Simulation summary

With HSE12s, we obtain for C10H10Cl2CdN6O2 (space group No. 2) a computed band gap of 4.0 eV.
With SevenNet-l3i5 (machine-learned potential), we obtain for Ag5Au2 (space group No. 139) ((100) biaxial strain, ε = -1%) a volume of 18 Å³/atom.
With r2SCAN, we obtain for Sr4CuAuAs2 (space group No. 123) an E_form of -0.9 eV per atom.
Calculations on ZrCoAs (space group P4/nmm) (on the lattice of ZrIrAs) with PBEsol yield a computed band gap of 0.0 eV.
With HSE06, we obtain for CuAgSbO3 (space group No. 7) a computed Eg (direct) of 2.544 eV.
Calculations on C12H30I4N2 (space group C2/m) (at 3 GPa) with PBEsol (remark: doubtful: the cell isn't fully relaxed; without LO-TO splitting) yield a highest-frequency Γ mode without LO–TO splitting of 3088 1/cm. In the lab, C12H30I4N2 (C2/m) at ambient pressure shows a highest zone-centre phonon of 3011 cm⁻¹ (ATR infrared).
Calculations on Co5AlCu (space group No. 107) (in the Co5NiCu lattice) with PBEsol yield a net spin moment of 0.9 μB per atom.
Calculations on Ni3Pt4Cu (space group P4/mmm) (+1% uniaxial strain along [001]) with HSE06 yield a D(E) averaged from about 0.2 eV below to about 0.2 eV above EF of 0.339 states/eV per atom, a spin polarization near EF of -29.62 % and a maximum site-projected spin moment of 1.334 Bohr magnetons.
With PBEsol, we obtain for RuTeSe (space group P2/m) an E_form of -0.3 eV per atom.
With LDA, we obtain for Mo5Al2C2N (space group R-3m) (at 10 GPa) a computed band gap of 0.0 eV.
Calculations on ordered Cd0.8Hg0.2Te0.4Se0.6 (space group No. 8) with r2SCAN yield an E_form of -0.6 eV per atom.
Calculations on MnSe (manganese selenide) (space group No. 194) (in the MnTe lattice) with LDA yield a net spin moment of 0.0 μB per atom.